Crystal  Space group  observed  Functional  Cell volume per atom [Å3/atom]
Hg3As4O8  P2/c  -  r2SCAN+rVV10  18.6
ZnGaAlGeAs4  I-4  -  DFT-r2SCAN  22.7
Y2Si2O7  Cm  Y2Si2O7 (C2/m): volume 12.91 Å³/atom (100 K, diffraction)  DFT-r2SCAN  13.7
Mg2GeO4  I-42d  Mg2GeO4 (Fd-3m): volume 10.01 Å³/atom (diffraction)  DFT-r2SCAN  12.1
palladium bromide (PdBr2)  Pnnm  PdBr2 (C2/c): volume 27.39 Å³/atom (diffraction)  DFT-r2SCAN  29.6
Ga2Al3  R-3m  -  DFT-r2SCAN  16.6
Be2Mn2Al3Ir5Se16  P2/m  -  DFT-r2SCAN  20.3
Tb2Sc3S7  C2/m  -  DFT-r2SCAN  20.5
scandium carbide (Sc3C4)  I4/m  -  DFT-r2SCAN  12.1
Ag-Au compound Ag3Au2  I4/mmm  -  r2SCAN+rVV10  17.0
Cs2CdGeTe4  C2  -  r2SCAN+rVV10  41.1
Nb6IrSi  Pmna  -  DFT-r2SCAN  16.8
ErSCl  Pmmn  -  r2SCAN+rVV10  25.7
ZnGa2GeP4  I-42m  -  r2SCAN+rVV10  19.9
barium titanium molybdenum oxide (Ba2TiMoO6)  Fm-3m  -  DFT-r2SCAN  13.0
barium molybdenum oxide (BaMo2O4)  Pnma  -  r2SCAN+U  13.5
Zr-Nb-Cd compound Zr2Nb3Cd5  Amm2  -  DFT-r2SCAN  20.6
ZrRhCuSn  F-43m  -  r2SCAN+rVV10  16.6
Y2Sc4Si6O21  C2  -  DFT-r2SCAN  11.9
ScBO3  P21/c  ScBO3 (R-3c): volume 9.93 Å³/atom (diffraction)  DFT-r2SCAN  9.5
thallium copper oxide (TlCuO)  P4/nmm  -  r2SCAN+U  19.9
VWO4  P-421m  -  r2SCAN+U  10.9
lead magnesium molybdenum oxide (Pb2MgMoO6)  Pnma  -  r2SCAN+U  13.1
Ca-Cu-Ga compound CaCu2Ga  Pnma  -  DFT-r2SCAN  17.6